Calculated properties

| Formula | Space group | Functional | Result | experimental value |
|---|---|---|---|---|
| A15 GaV$_3$ | - | vdW-DF3-opt2 | spin magnetic moment of V 0.00 μ_B | - |
| rock salt FNa | - | HSEsol | optical permittivity ε$_{opt}$ 1.79 | electronic permittivity 1.74 |
| Cu2MnAl Heusler alloy | Fm-3m | AM05 | average volume per atom 12.5 Å3/atom | volume 13.17 Å³/atom (diffraction) |
| Cs$_2$Ge$_3$MgSe$_8$ | No. 19 | rVV10 | a-axis length 7.730 Å; lattice parameter b 12.544 Å; lattice parameter c 18.110 Å | a = 7.663, b = 12.724, c = 17.772 Å (293 K, diffraction, on the paper's own axes) |
| BiMnO3 | C2/c | revPBE+D3 | a-axis length 9.568 Å; lattice parameter b 5.532 Å; lattice parameter c 9.706 Å; β 108.56 ° | a = 9.569, b = 5.602, c = 9.879 Å (single crystal, 4.8 K, single-crystal X-ray diffraction, on the paper's own axes) |
| Ag$_2$KS$_3$Sb | No. 2 | r2SCAN | cohesive energy 3.12 eV/atom | - |
| B1 IK | - | B3LYP | average volume per atom 47.8 Å3/atom | volume 43.78 Å³/atom (diffraction) |
| Rh$_2$SnTi | No. 139 | optB88-vdW | average volume per atom 15.8 Å3/atom | - |
| L12 Al$_3$Li | - | r2SCAN | formation energy -0.09 eV/atom | - |
| ZrSiS | P4/nmm | r2SCANh | T$_D$ 576 K | - |
| skutterudite As$_3$Rh | - | B3LYP | formation energy -0.47 eV/atom | - |
| BIBO (B$_3$BiO$_6$) | - | r2SCAN | ε$_s$ 8.6 | static permittivity 13.8 (α, single crystal, 298 K, component eps33, constant stress) |